When ErOsGa3 (Pm-3m) is calculated with DFT-r2SCAN, the atomic volume is 17.1 A^3/atom. When MgHf4N5 (I4/m) is calculated with DFT-r2SCAN, the atomic volume is 11.3 A^3/atom. When the SrIrIn4(011) surface (Pmma) is calculated with DFT-r2SCAN, the specific surface energy is 0.87 J/m². We ran DFT-r2SCAN on TbCuS2 (P21/c) and found that its EPC constant λ at a p-type doping level of 0.05 holes/atom (r2SCAN) is 0.268, its logarithmic average frequency of the Eliashberg function α²F(ω) from r2SCAN with 0.05 doped holes per atom is 15.7 meV, its anisotropic T_c at a doping of 0.05 holes per atom (r2SCAN) is 0.0 K and its superconducting critical temperature T_c at a hole concentration of 0.05 per atom in r2SCAN is 0.0 K. We ran phonons alone in r²SCAN, at 300 K on Pd5BiSe2 (I4/mmm) and found that its mean free path of conduction electrons at room temperature with the r2SCAN meta-GGA is 4.6 nm. When Mn6AlSi (C2/m) (wavelength: 633, thickness: 10) is calculated with DFT-r2SCAN, the lowest principal plasma energy is 1.91 eV, the ratio of the second-largest to the largest principal plasma energy is 0.88, the power reflection coefficient at 633 nm is 57 %, the localized surface plasmon resonance quality factor −ε_1/ε_2 at 633 nm is 0.00, the CIE L* is 79 and the a* is -1. We ran DFT-HSE06 on defect chalcopyrite CdIn2Te4 (I-4) and found that its electron Fermi-surface complexity factor calculated with the HSE06 hybrid functional is 0.9, its HSE06 electron effective mass along the lightest direction is 0.13 m_e, its HSE06 conduction-band effective mass in the heavy-mass direction is 0.17 m_e, its minimum vertical separation between the two lowest conduction bands near the CBM (HSE06) is 0.78 eV, its assured HSE06 conduction-band complexity factor is 0.9 and its assured conduction-band density of states effective mass at the HSE06 level is 0.14 m_e. We ran DFT-r2SCAN on TmB2C2 (P4/mbm) and found that its absolute ratio of negative- to positive-Grüneisen mode contributions to thermal expansion at room temperature, calculated with r²SCAN is 0.00 % and its r2SCAN full-QHA average linear CTE at room temperature is 6.7 ×10⁻⁶ K⁻¹. When HgGa4As4S (I-4) is calculated with DFT-HSE06, the calculated bandgap is 0.98 eV. When Ca3AlSb3 (Pnma) is calculated with r²SCAN+rVV10, the elastic shear modulus is 28 GPa and the modulus of elasticity is 68 GPa. Experimentally, it has a shear modulus of 24.6 GPa (speed of sound). When the Ta5N6(11-22) surface (P63/mcm) is calculated with DFT-r2SCAN, the specific surface energy is 2.21 J/m². We ran DFT-r2SCAN on Sc2Si3 (Fdd2) and found that its RMS Fermi velocity v_F,rms is 4.12 10⁵ m/s, its a-axis plasma frequency is 3.23 eV, its plasma frequency ω_p along b is 2.45 eV and its c-axis plasma frequency is 3.08 eV. When CaV3O8 (C2/m) is calculated with r²SCANh (remark: the magnetic order is undecided), the total magnetic moment per atom is 0.08 Bohr magnetons per atom. We ran DFT-HSE06 on HoPO4 (I41/amd) (remark: 4f levels left out) and found that its calculated E_g^dir is 8.12 eV. We ran HSE06+D3 on Sb2SeS2 (P21/m) (nonmagnetic calculation) and found that its calculated E_g^dir is 0.79 eV and its ρ_calc is 5.33 g/cc. Experimentally, Sb2SeS2 (alloy, Pnma) has a band gap of 1.42 eV (film, optical transmission). When Ag2Si (Fm-3m) is calculated with DFT-r2SCAN, the current spin polarization P (majority minus minority) is 0.00 %, the smallest principal plasma frequency is 8.40 eV, the largest plasma energy ħω_p along any direction is 8.40 eV, the resistivity × mean free path (ρλ) is 8.1 10⁻¹⁶ Ω m², the resistivity–mean free path product along the most favorable axis is 8.1 10⁻¹⁶ Ω m² and the ρλ along the worst axis is 8.1 10⁻¹⁶ Ω m². When NbIrSi (Pnma) is calculated with the Boltzmann equation for a metal (on r²SCAN's electron-phonon coupling, with PBEsol's spin-orbit correction), the electron mean free path λ at room temperature (r2SCAN, with any SOC correction) is 8.6 nm, the phonon-limited electrical resistivity at room temperature (r2SCAN, including any spin-orbit correction) is 62.10 uOhm cm, the line resistivity at 8 nm linewidth and 300 K (square cross-section, r2SCAN with any spin-orbit coupling correction) is 96.3 uOhm cm, the Drude transport lifetime τ_tr at room temperature is 27.22 fs, the r2SCAN electrical resistivity anisotropy ratio (max/min, including any SOC correction) is 1.71 and the phonon-limited resistivity at room temperature along the most conductive direction (r2SCAN, with any spin-orbit correction) is 51.21 uOhm cm. We ran DFT-HSE06 on BaTa8O14 (Pbam) and found that its calculated bandgap is 1.04 eV. We ran AMSET without the carriers' screening of phonons (r²SCAN's bands fitted to HSE06's, with spin-orbit coupling) on MgCdO2 (Pna21) (temperature: 900, bands: hse06, carriers: electrons, doping: 19) and found that its AMSET electron drift mobility at T = 900 K is 15 cm2/V·s, its electron mobility μ_e at 900 K along the second-highest-mobility axis (AMSET) is 15 cm2/V·s, its fraction of electron scattering due to polar phonons in the pure crystal at 900 K is 90 %, its polar optical phonon scattering rate of electrons in the pure crystal at 900 K is 303.7 per ps, its μ_e (n = 10¹⁹ cm⁻³, 900 K, AMSET) is 14 cm2/V·s and its electrical conductivity at an electron concentration of 10¹⁹ cm⁻³ and 900 K (AMSET) is 22 S/cm. When ZrTa2C2 (R-3m) is calculated with DFT-r2SCAN, the maximum zone-center phonon frequency without the nonanalytic correction is 618 1/cm, the wavenumber of the softest optical phonon is 100 1/cm and the r.m.s. frequency √⟨ω²⟩ of the vibrational modes is 389 1/cm. We ran r²SCAN+rVV10 with independent particles and HSE06's gap, where absorption reaches 1 per μm on Ga2Se5 (I4/m) (gap: HSE06, wavelength: 589, thickness: 500) (remark: by direct transitions alone, 0.07 eV above the indirect gap) and found that its E(α = 1 μm⁻¹) is 2.36 eV. When AgGa5Se8 (P-42m) is calculated with DFT-r2SCAN, the total magnetic moment per atom is 0.00 Bohr magnetons per atom. We ran r²SCAN+rVV10 on the Mg2HgZnSe4(001) surface (I-42m) and found that its specific surface energy is 0.67 J/m². We ran DFT-r2SCAN on ScZr4N5 (I4/m) and found that its elastic shear modulus is 167 GPa and its modulus of elasticity is 411 GPa. When Cr4SiSe8 (F-43m) is calculated with Boltzmann equation in r²SCAN, the relative coherence contribution to the lattice thermal conductivity at room temperature (BTE, r2SCAN) is 1.35 % and the mean relative phonon linewidth at room temperature (BTE, r2SCAN) is 0.85 %. When Pd6AlSe2 (I-4m2) is calculated with DFT-r2SCAN, the bulk modulus B_0 is 121 GPa. When HfZrFe4 (F-43m) is calculated with DFT-r2SCAN, the absolute ratio of negative- to positive-Grüneisen mode contributions to thermal expansion at room temperature, calculated with r²SCAN is 0.00 % and the r2SCAN full-QHA average linear CTE at room temperature is 8.2 ×10⁻⁶ K⁻¹. We ran r²SCAN, with HSE06's ε∞ on Sr5V3O13 (P63/m) and found that its top of the phonon spectrum at Γ with the LO–TO correction applied is 916 1/cm and its width of the negative-permittivity region between 770 and 1250 cm⁻¹ is 74.8 1/cm. When Hf4NiIr (F-43m) is calculated with r²SCAN, with independent particles, the film k at 248 nm is 2.22 and the n_film(248 nm) is 2.21. When LiBa2In7 (P-4m2) is calculated with r²SCAN+rVV10, the ΔE_f is -0.51 eV/atom. When VSb3O7 (P-1) is calculated with DFT-PBEsol, the total magnetic moment per atom is 0.00 Bohr magnetons per atom. We ran an independent-particle absorption spectrum (r²SCAN, shifted to HSE06's gap) on alpha-MoTe2 and found that its calculated absorption onset relative to the band gap is 0.31 eV, its refractive-index anisotropy at 589 nm is 1.057 and its optical constant n at 589 nm is 4.93. In the lab, it shows a size of the birefringence of 1.54 (roughly, negative, for light of 1,550 nm, by spectroscopic ellipsometry, on exfoliated multilayer flakes) and a refractive index of 4.9 (2H, single crystal, in the basal plane, 77 K, long-wavelength limit, n-type).